Calculated properties

| Compound | Symmetry | Case | Functional | Remark | Result | lab value |
|---|---|---|---|---|---|---|
| Cl4 H2 Sn2 | P21/c | - | LDA | doubtful: it relaxed to a cell whose proportions differ from the given one's by over 8% | formation energy -0.72 eV per atom | - |
| Cd8GaSi | P1 | - | WC | doubtful | density of states within about 0.2 eV of the Fermi level 0.294 states/eV per atom | - |
| Ga2 Mg2 S2 Se3 | P-3m1 | - | r2SCAN+rVV10 | - | electron effective mass 0.17 electron masses | - |
| F2 Mn1 O2 Zn1 | Cmmm | - | rVV10 | - | lowest optical phonon at the zone centre (negative if imaginary) 88.60 cm⁻¹ | - |
| Hg1 Mg2 Te5 Zn2 | I-4m2 | - | r2SCAN | - | electron effective mass 0.13 electron masses | - |
| Au1 In1 Ni2 Sb1 | P3m1 | - | r2SCAN+rVV10 | - | theoretical band gap 0.00 eV | - |
| rock-salt LiCl | Fm-3m | - | rev-vdW-DF2 | - | volume 16.7 Å³ per atom | volume = 17.00 Å³/atom (diffraction) |
| In1 Ti2 | Cmcm | - | MACE-MPA-0 (machine-learned potential) | - | shear modulus (Hill average) 34.62 GPa; Young's modulus (Hill average) 93.34 GPa; Poisson's ratio (Hill average) 0.348; longitudinal speed of sound in a polycrystal 4.869 km/s; transverse speed of sound in a polycrystal 2.350 km/s; elastic Debye temperature 296.8 K | - |
| C1 Ga1 Ti3 | Pm-3m | +3% biaxial strain in the (001) plane, other dimensions held | PBEsol | - | density of states within about 0.2 eV of the Fermi level 0.686 states/eV per atom; energy relative to the unstrained cell 30.89 meV/atom; mean in-plane stress, positive in tension 10.91 GPa | - |
| TiFePt2 | I4/mmm | - | PBEsol | - | elastic constant C12 200.2 GPa; elastic constant C13 163.1 GPa; elastic constant C33 373.1 GPa; elastic constant C44 141.6 GPa; largest spin moment on one atom 2.584 μB; Poisson's ratio (Hill average) 0.277 | - |
| O2 Pb2 Se2 Zr1 | I4/mmm | +3% uniaxial strain along [110] | HSE06 | - | theoretical smallest direct gap 2.192 eV; hole mass (harmonic mean over directions) 0.267 m_e; energy relative to the unstrained cell 11.71 meV/atom; uniaxial stress, positive in tension 5.993 GPa | - |
| B2 O4 Sr1 | Cccm | - | MACE-MPA-0 (machine-learned potential) | - | lowest optical phonon at the zone centre (negative if imaginary) 30.97 cm⁻¹ | - |
| Ga2SbNAs2 | P3m1 | - | LDA | - | density of states within about 0.4 eV of the Fermi level 0.288 states/eV per atom | - |
| Nb3 Ta5 | P4/mmm | - | r2SCAN | - | density 13.62 g/cm³; mean distance to the nearest neighbour 2.855 Å; lattice constant a 3.304 Å; lattice constant c 13.22 Å; mean distance from the Nb site to its 8 nearest neighbours 2.857 Å | - |
| NpN | Fm-3m | - | PBEsol | - | volume 13.8 Å³ per atom | - |
| Al3 Bi8 Ga5 | R3m | on the lattice of Ga5Al3Sb8 | r2SCAN | - | theoretical band gap 0.00 eV | - |